Computed values

At the r²SCAN+rVV10 level, the (11-20) surface of LiSbO3 (R3c) (against: InP) (remark: about 1.4 eV less on a face of like energy) shows an ionisation potential from a semi-local functional of 8.62 eV and a semilocal electron affinity χ = E_vac − E_C of 5.82 eV.

According to r²SCAN+rVV10, Ag2GeMg7Te10 (P2) has a formation enthalpy of -0.7 eV atom⁻¹.

According to r²SCAN+rVV10, the (021) surface of Cs12Ag5BiCuV5Te24 (F222) has a surface energy of 0.2 J/m2.

According to DFT (r2SCAN), Al3GeSe2 (P3m1) has a net magnetic moment μ of 0.0 Bohr magnetons per atom.

According to RPBE, Pd4PtCu4Zn (R3m) (remark: relaxed again to a volume 11% larger than its try's) has a hydrogen adsorption energy calculated with the RPBE functional of -0.39 eV.

According to r²SCAN+D4, Fr3SbTe3 (P213) has an elastic shear modulus of 4 GPa and a Young modulus of 11 GPa.

According to r²SCAN+rVV10, AgClKNaSe (Cmc21) has a calculated minimum direct band gap of 0.73 eV.

According to DFT (r2SCAN), the zinc beryllium sulfide ZnBeS2 (Pna21) has an energy of the next band above the CBM at the same k-point, relative to the CBM of 0.34 eV, a minimum VB1–VB2 splitting over states near the VBM of 0.00 eV, a m_h* along the lightest direction of 0.88 m_0, a hole effective mass in the heaviest direction of 1.55 m_0, a depth of the highest opposite-spin valence state below the valence band maximum of 0.00 eV and a separation ΔE between the top valence band and the next lower band at the hole band edge of 0.01 eV.

At the r²SCAN+rVV10 level, the strontium beryllium iodide SrBeI4 (I41/amd) shows an elastic shear modulus of 7 GPa and a Young modulus of 19 GPa.

At the DFT (r2SCAN) level, the magnesium palladium zirconium oxide Mg31Pd2Zr15O64 (Pm) shows a net magnetic moment μ of 0.0 Bohr magnetons per atom.

At the DFT (PBEsol) level, the calcium iron phosphide CaFe2P2 (I4/mmm) shows a compression modulus of 112 GPa.

According to DFT (r2SCAN), Ga5O15Sc3TiZn (C2/m) has a net magnetic moment μ of 0.0 Bohr magnetons per atom.

At the DFT (PBEsol) level, the praseodymium nickel rhodium arsenide PrNiRhAs2 (P4/nmm) (compare: mixture) (remark: 4f levels left out) shows an E_g (PBEsol) of 0.00 eV.

According to the study of adsorption in the RPA (on RPBE's orbitals and structures), the α-MoSi2(001) surface (sites: 2) has a RPA energy of CO bound to a single surface atom minus that at its lowest-energy other site of 0.03 eV.

Experimentally, WO3 (P21/c) has a volume of 13.24 Å³/atom (diffraction). At the DFT (r2SCAN) level, the tungsten oxide WO3 (P-421m) shows a volume per atom of 14 Å³ per atom.

According to DFT-LDA, intermetallic Ru3Ga (Pmma) has a formation enthalpy of -0.1 eV atom⁻¹.

According to DFT (r2SCAN), Tl2Co2O7 (Fd-3m) has a largest atomic magnetic moment of 0.84 μ_B and a magnetisation μ_0M of 0.00 T.

According to DFT (r2SCAN), B2HgO6Zr (R-3) has a net magnetic moment μ of 0.0 Bohr magnetons per atom.

According to DFT (r2SCAN), the intermetallic Li2Ni2Ga3(001) surface (C2/m) (without spin polarization) has a work function Φ of 3.4 eV.

According to r²SCAN+U+rVV10, SrV2F12 (C2/c) has a volume per atom of 13 Å³ per atom.

According to DFT (r2SCAN), intermetallic Rh7Pt3Sn2 (P-3m1) has an elastic shear modulus of 83 GPa and a Young modulus of 224 GPa.

At the HSE06+D3 level, InSBr (R3m) shows a volume per atom of 28 Å³ per atom.

At the r²SCAN+rVV10 level, the cesium copper aluminum silicide CsCuAl3Si (P4/nmm) shows an elastic shear modulus of 30 GPa and a Young modulus of 71 GPa.

According to the Bethe-Salpeter equation (on r²SCAN's bands, from HSE06's gap), Al8Cl8O7 (Cmm2) (gap: HSE06) has an optical gap (first bright exciton, based on the HSE06 fundamental gap) of 3.88 eV.

According to DFT (r2SCAN), the hafnium niobium carbide HfNbC2 (P4/mmm) has a mass density of 10.38 g/cm³, an energy relative to the most stable decomposition products of 16 meV atom⁻¹, a cohesive energy per atom of 7.87 eV atom⁻¹ and a Fermi-level density of states of 0.29 per eV per atom.

When BaO3Sn (Pm-3m) is measured, the band gap is 2.99 eV (cubic perovskite, single crystal, 298 K, indirect, melt-grown, undoped, optical absorption). At the B3LYP level, perovskite BaO3Sn shows a calculated band-gap energy of 2.4 eV.

At the r²SCAN+rVV10 level, the (100) facet of lithium nickel zinc arsenide Li3Ni2ZnAs3 (Amm2) (without spin polarization) shows a work function Φ of 3.4 eV.

In experiments on Ag2WO4 (phase not stated), the formation enthalpy is -221.2 kcal/mol, or -1.37 eV/atom (298 K). At the DFT (PBEsol) level, the silver tungsten oxide Ag2WO4 (Fd-3m) shows a formation enthalpy of -1.2 eV atom⁻¹.

According to r²SCAN+rVV10, against HSE06's band edges, Sb on Te's site in NaLiTe (Pnma) has a defect donor level below the conduction band edge of 2.92 eV, an E_A − E_V of the dopant of 1.07 eV and an ionization energy of the deepest defect level, measured from the nearer band edge of 1.07 eV.

At the HSEsol level, NaLiMg3Zn3Be4Sc2Se14 (Pm) shows a net magnetic moment μ of 0.0 Bohr magnetons per atom.

At the r²SCAN+rVV10 level, CoSbSe (P213) shows a volume per atom of 18 Å³ per atom.

At the r²SCAN+U+rVV10 level, NiO7SbTc (P-3) shows a formation enthalpy of -1.5 eV atom⁻¹.